DFT results

HSE06@PBE run on ordered InOCl0.5Br0.5 (No. 25), sheet, 2L finished: calculated smallest direct gap = 3.231 eV
HSE06@PBE run on orthorhombic tridymite (silica) (No. 20), (110) slab, 8.8 Å thin film finished: calculated smallest direct gap = 4.517 eV; vs observed: bulk SiO2 (P42/mnm): optical gap = 8.75 eV (single crystal, 290 K, optical absorption threshold)
HSE06@PBE run on Ge4SSeTe2 (Pm) finished: calculated smallest direct gap = 0.332 eV
HSE run on ordered CdS0.5Se0.5(11-20) (No. 160), 6.4 Å thin film finished: calculated smallest direct gap = 2.514 eV
GGA-PBEsol run on CdZn4SSe4 (Imm2), (100) surface, 6.0 Å film finished: calculated smallest direct gap = 1.893 eV
HSE06@PBE run on barium diselenide(010) (No. 15), 4.8 Å thin film finished: calculated smallest direct gap = 2.365 eV
HSE06@PBE run on Mg2ZnCl6 (C2/m), sheet, 2 layers finished: calculated smallest direct gap = 6.522 eV
HSE06@PBE run on galena (lead sulfide) (No. 225), (110) slab, 16.7 Å thin film finished: calculated smallest direct gap = 1.357 eV; vs observed: bulk PbS (rocksalt, Fm-3m): smallest direct gap = 0.41 eV (300 K)
HSE06@PBE run on Al3Ga2InAs6(010) (No. 8), 12.2 Å thin film finished: calculated smallest direct gap = 1.878 eV
GGA-PBEsol run on wurtzite-derived zinc silicon nitride(100), 10.5 Å thin film finished: calculated smallest direct gap = 2.068 eV
HSEsol run on PtPdS2(100) (No. 10), 9.2 Å thin film finished: calculated smallest direct gap = 1.216 eV
GGA-PBEsol run on germanium dioxide(100) (No. 96), 10.0 Å thin film finished: calculated smallest direct gap = 3.073 eV; vs observed: bulk GeO2 (rutile, P42/mnm): band gap = 4.6 eV (single crystal, spectroscopic ellipsometry)